{"compound": "orthorhombic SnAu₃In", "space_group": "Pmmn, No. 59", "method": "DFT-r2SCAN", "lattice constant a [Å]": 3.908, "lattice parameter b [Å]": 5.595, "c lattice constant [Å]": 9.769, "mass density [g/cm3]": 12.82, "average nearest-neighbour interatomic distance [Å]": 2.793, "shortest interatomic distance [Å]": 2.775}
{"compound": "PbSi4O9", "space_group": "P-6c2", "method": "DFT-r2SCAN", "lattice constant a [Å]": 6.416, "c lattice constant [Å]": 9.419, "mass density [g/cm3]": 4.584, "average nearest-neighbour interatomic distance [Å]": 1.703, "avg. distance from Si to its 4 NNs [Å]": 1.661}
{"compound": "zinc-blende GaSb", "space_group": "F-43m", "measured": "a = 6.096 Å (zincblende, 300 K), density = 5.613 g/cm³ (zincblende)", "method": "DFT-r2SCAN", "lattice constant a [Å]": 6.134, "mass density [g/cm3]": 5.510, "average nearest-neighbour interatomic distance [Å]": 2.656, "avg. distance from Sb to its 4 NNs [Å]": 2.656}
{"compound": "monoclinic InTi₄N", "space_group": "P2₁/m, No. 11", "method": "DFT-r2SCAN", "lattice constant a [Å]": 4.403, "lattice parameter b [Å]": 5.843, "c lattice constant [Å]": 7.412}
{"compound": "CdCrF6", "space_group": "R-3", "system": "Ga substituting for Cd, 1 in 4", "method": "DFT-r2SCAN", "lattice constant a [Å]": 5.050, "c lattice constant [Å]": 13.92, "avg. dopant–NN distance (6 neighbors) [Å]": 1.916, "change in average atomic volume [%]": -3.793}
{"compound": "orthorhombic Ni₂KSb₂P₂", "space_group": "Immm, No. 71", "system": "substitutional Al on the Ni site (AlNi), 12.5% Al", "method": "DFT-r2SCAN", "lattice constant a [Å]": 6.265, "lattice parameter b [Å]": 7.045, "c lattice constant [Å]": 7.226, "avg. dopant–NN distance (2 neighbors) [Å]": 2.367, "change in average atomic volume [%]": 2.050}
{"compound": "Ti4FeZn", "space_group": "P4/mmm", "method": "DFT-PBEsol", "lattice constant a [Å]": 2.935, "c lattice constant [Å]": 10.22, "mass density [g/cm3]": 5.896, "average nearest-neighbour interatomic distance [Å]": 2.640, "shortest interatomic distance [Å]": 2.535}
{"compound": "trigonal Al₃Cu₂", "space_group": "P-3m1, No. 164", "system": "substitutional Li on the Al site (LiAl) (6-fold site), 1 in 18", "method": "DFT-r2SCAN", "lattice constant a [Å]": 4.119, "c lattice constant [Å]": 4.928, "avg. dopant–NN distance (6 neighbors) [Å]": 2.509, "change in average atomic volume [%]": -0.371}
{"compound": "tetragonal Al₂CoRh₂CrTi₂", "space_group": "P-4m2, No. 115", "system": "substitutional Ru on the Rh site (RuRh) (site 1 of 2), 1 in 8", "method": "DFT-r2SCAN", "lattice constant a [Å]": 4.263, "c lattice constant [Å]": 6.058, "avg. dopant–NN distance (8 neighbors) [Å]": 2.626, "change in average atomic volume [%]": 0.043}
{"compound": "triclinic Bi₂Sb₄STe₈", "space_group": "P1, No. 1", "system": "substitutional In on the Bi site (InBi) (next to 2 S and 4 Te), 1 in 4", "method": "r2SCAN+D3(BJ)", "lattice constant a [Å]": 4.289, "lattice parameter b [Å]": 10.64, "c lattice constant [Å]": 11.23, "avg. dopant–NN distance (6 neighbors) [Å]": 2.904, "change in average atomic volume [%]": -0.310}
{"compound": "trigonal Nb₂ZrCN₂", "space_group": "P-3m1, No. 164", "system": "substitutional Pb on the Zr site (PbZr), 1 in 4", "method": "DFT-r2SCAN", "lattice constant a [Å]": 3.225, "c lattice constant [Å]": 7.832, "avg. dopant–NN distance (6 neighbors) [Å]": 2.437, "change in average atomic volume [%]": 3.510}
{"compound": "ZrTiSe4", "space_group": "P2/m", "system": "V substituting for Zr, 1 in 4", "method": "r2SCAN+D3(BJ)", "lattice constant a [Å]": 6.059, "lattice parameter b [Å]": 3.622, "c lattice constant [Å]": 6.288, "avg. dopant–NN distance (6 neighbors) [Å]": 2.553, "change in average atomic volume [%]": -2.872}
{"compound": "Mn4FeNi5", "space_group": "P4/mmm", "method": "DFT-r2SCAN", "lattice constant a [Å]": 2.816, "c lattice constant [Å]": 15.38, "mass density [g/cm3]": 7.748, "average nearest-neighbour interatomic distance [Å]": 2.506, "shortest interatomic distance [Å]": 2.481}
{"compound": "orthorhombic ordered Cd₀.₂₅Hg₀.₇₅S₀.₂₅Te₀.₇₅", "space_group": "Amm2, No. 38", "method": "DFT-r2SCAN", "lattice constant a [Å]": 4.525, "lattice parameter b [Å]": 9.069, "c lattice constant [Å]": 12.82}
{"compound": "trigonal AlCu₂Ni₃", "space_group": "P-3, No. 147", "method": "DFT-r2SCAN", "lattice constant a [Å]": 4.999, "c lattice constant [Å]": 6.168}
{"compound": "trigonal Sn₂HfSc₃C₂", "space_group": "P3m1, No. 156", "method": "DFT-r2SCAN", "lattice constant a [Å]": 3.363, "c lattice constant [Å]": 14.68}
{"compound": "InTe", "space_group": "Fm-3m", "system": "Al substituting for In, 1 in 16", "method": "DFT-r2SCAN", "lattice constant a [Å]": 6.212, "avg. dopant–NN distance (6 neighbors) [Å]": 2.939, "change in average atomic volume [%]": -0.763}
{"compound": "tetragonal ordered AlP₀.₇₅As₀.₂₅", "space_group": "I-42m, No. 121", "system": "substitutional Ti on the Al site (TiAl), 1 in 16", "method": "DFT-r2SCAN", "lattice constant a [Å]": 5.536, "c lattice constant [Å]": 11.07, "avg. dopant–NN distance (4 neighbors) [Å]": 2.451, "change in average atomic volume [%]": 0.735}
{"compound": "WZ InP", "system": "substitutional Al on the In site (AlIn), 1 in 24", "method": "DFT-r2SCAN", "lattice constant a [Å]": 4.155, "c lattice constant [Å]": 6.824, "avg. dopant–NN distance (4 neighbors) [Å]": 2.401, "change in average atomic volume [%]": -0.961}
{"compound": "monoclinic FeTlNa₂O₄", "space_group": "P2/m, No. 10", "system": "substitutional Al on the Tl site (AlTl), 1 in 4", "method": "DFT-r2SCAN", "lattice constant a [Å]": 5.441, "lattice parameter b [Å]": 3.153, "c lattice constant [Å]": 5.691, "avg. dopant–NN distance (6 neighbors) [Å]": 1.974, "change in average atomic volume [%]": -4.079}
{"compound": "TaWMo2Co12", "space_group": "P-6m2", "method": "DFT-r2SCAN", "lattice constant a [Å]": 5.073, "c lattice constant [Å]": 8.184}
{"compound": "orthorhombic CoV₅", "space_group": "Cmmm, No. 65", "method": "DFT-r2SCAN", "lattice constant a [Å]": 2.945, "lattice parameter b [Å]": 12.33, "c lattice constant [Å]": 4.149}
{"compound": "orthorhombic RuTi₂Sr₃O₉", "space_group": "Cmmm, No. 65", "system": "substitutional vanadium on the Ti site, 1 in 4", "method": "DFT-r2SCAN", "remark": "doubtful", "lattice constant a [Å]": 5.504, "lattice parameter b [Å]": 16.52, "c lattice constant [Å]": 3.914, "avg. dopant–NN distance (6 neighbors) [Å]": 1.908, "change in average atomic volume [%]": -1.033}
{"compound": "Mg2Cd3Se2Te3", "space_group": "I-4m2", "system": "Be substituting for Mg, 1 in 6", "method": "DFT-r2SCAN", "lattice constant a [Å]": 4.464, "c lattice constant [Å]": 31.29, "avg. dopant–NN distance (4 neighbors) [Å]": 2.489, "change in average atomic volume [%]": -2.516}
{"compound": "Nb", "space_group": "Im-3m", "measured": "a = 3.303 Å (bcc, 293 K)", "method": "DFT-PBEsol", "lattice constant a [Å]": 3.273}
{"compound": "hexagonal AlTi₂N", "space_group": "P6₃/mmc, No. 194", "system": "substitutional Bi on the Ti site (BiTi), 1 in 16", "method": "DFT-r2SCAN", "lattice constant a [Å]": 2.992, "c lattice constant [Å]": 14.03, "avg. dopant–NN distance (3 neighbors) [Å]": 2.698, "change in average atomic volume [%]": 4.016}
{"compound": "monoclinic Nb₄Ta₂As₃P₃", "space_group": "Cm, No. 8", "method": "DFT-r2SCAN", "lattice constant a [Å]": 12.09, "lattice parameter b [Å]": 3.412, "c lattice constant [Å]": 10.12}
{"compound": "monoclinic Zn₃SSeTe", "space_group": "C2, No. 5", "method": "DFT-r2SCAN", "lattice constant a [Å]": 5.742, "lattice parameter b [Å]": 17.06, "c lattice constant [Å]": 4.060}
{"compound": "hexagonal Au₃Yb₇", "space_group": "P6₃mc, No. 186", "system": "substitutional Zr on the Yb site (ZrYb) (site 1 of 3), 1 in 28", "method": "DFT-r2SCAN", "lattice constant a [Å]": 10.05, "c lattice constant [Å]": 6.413, "avg. dopant–NN distance (3 neighbors) [Å]": 2.836, "change in average atomic volume [%]": -1.222}
{"compound": "ScSi2TaO8", "space_group": "I-4", "method": "DFT-r2SCAN", "lattice constant a [Å]": 4.662, "c lattice constant [Å]": 10.36}
{"compound": "D03 AlFe₃", "measured": "a = 5.791 Å (D0_3)", "method": "DFT-PBEsol", "lattice constant a [Å]": 5.658}
{"compound": "orthorhombic FeLiO₃", "space_group": "Pnna, No. 52", "method": "DFT-r2SCAN", "remark": "not the ground state", "lattice constant a [Å]": 4.776, "lattice parameter b [Å]": 4.743, "c lattice constant [Å]": 7.885, "mass density [g/cm3]": 4.120, "average nearest-neighbour interatomic distance [Å]": 1.837, "shortest interatomic distance [Å]": 1.810}